| crystal | space group | system | theory | average volume per atom [A^3/atom] | experiment |
|---|---|---|---|---|---|
| Pd3Si4 | C2/m, No. 12 | +2% biaxial strain in the (001) plane | r²SCAN | 16.1 | - |
| C6H6Cl6FeO9Ru2 | P-1 | at 1.5 GPa | r2SCAN+rVV10 | 14.3 | C6H6Cl6FeO9Ru2 (P-1) at ambient pressure: volume = 16.04 Å³/atom (120 K, diffraction) |
| C17H13F3O5S | P-1, No. 2 | at 0.5 GPa | rVV10 | 9.7 | C17H13F3O5S (P-1) at ambient pressure: volume = 10.85 Å³/atom (273 K, diffraction) |
| Sc2Se3 | Fddd | +1.5% uniaxial strain along [001] | GGA-PBEsol | 23.4 | - |
| TiRh4Zn2Ge | P4/mmm | +2% biaxial strain in the (001) plane | GGA-PBEsol | 13.6 | - |
| Zr2WTi2C5 | R-3m, No. 166 | at 16 GPa | HSE12s | 10.5 | - |
| ordered Cd0.25Zn0.75O | P-4m2, No. 115 | -0.75% biaxial strain in the (001) plane | rSCAN | 12.8 | - |
| CrPt6Au | P4/mmm | spins alternating (110) planes | GGA-PBEsol | 14.9 | - |
| La4FeCuCo2Ge8 | Cm, No. 8 | -4.5% biaxial strain in the (001) plane | PET-OMAD-S (machine-learned potential) | 18.0 | - |
| Ca4TiN4 | P-1, No. 2 | -3% uniaxial strain along [001] | r²SCAN | 15.6 | unstrained Ca4TiN4 (P-1): volume = 15.77 Å³/atom (diffraction) |
| Hf3AuCu2Zn3 | P-62m | - | GGA-PBEsol | 16.1 | - |
| CuInSi2O6 | R3, No. 146 | - | r²SCAN | 9.8 | - |
| MnNiF6 | R-3 | - | MACE-MPA-0 (machine-learned potential) | 12.2 | - |
| As2Sb2S3Te3 | P2/m, No. 10 | - | r2SCAN+D3(BJ) | 26.0 | - |
| Na2HCl | P4/mmm, No. 123 | - | LDA | 18.2 | - |
| La2Mn2CSi2 | C2/m, No. 12 | - | PET-OMat-S (machine-learned potential) | 18.2 | - |
| URhSi5 | P4/mmm, No. 123 | - | GGA-PBEsol | 15.5 | - |
| Ag3InSnBi | R3 | - | r²SCAN | 22.7 | - |
| HfMnC | P-62m, No. 189 | -2.4% biaxial strain in the (0001) plane | r²SCAN | 10.7 | - |
| BaPb2Te3 | P-3m1, No. 164 | - | r²SCAN | 37.9 | - |
| BaCaMnO4 | I4mm | +1.5% uniaxial strain along [001] | HSE | 13.3 | - |
| Pd2AsTe3 | P-3m1, No. 164 | - | HISS | 23.1 | - |
| Pd2AgCu3 | Fddd, No. 70 | - | GGA-PBEsol | 13.4 | - |
| Co3Pd2Ge3 | P3m1, No. 156 | - | MACE-MPA-0 (machine-learned potential) | 13.7 | - |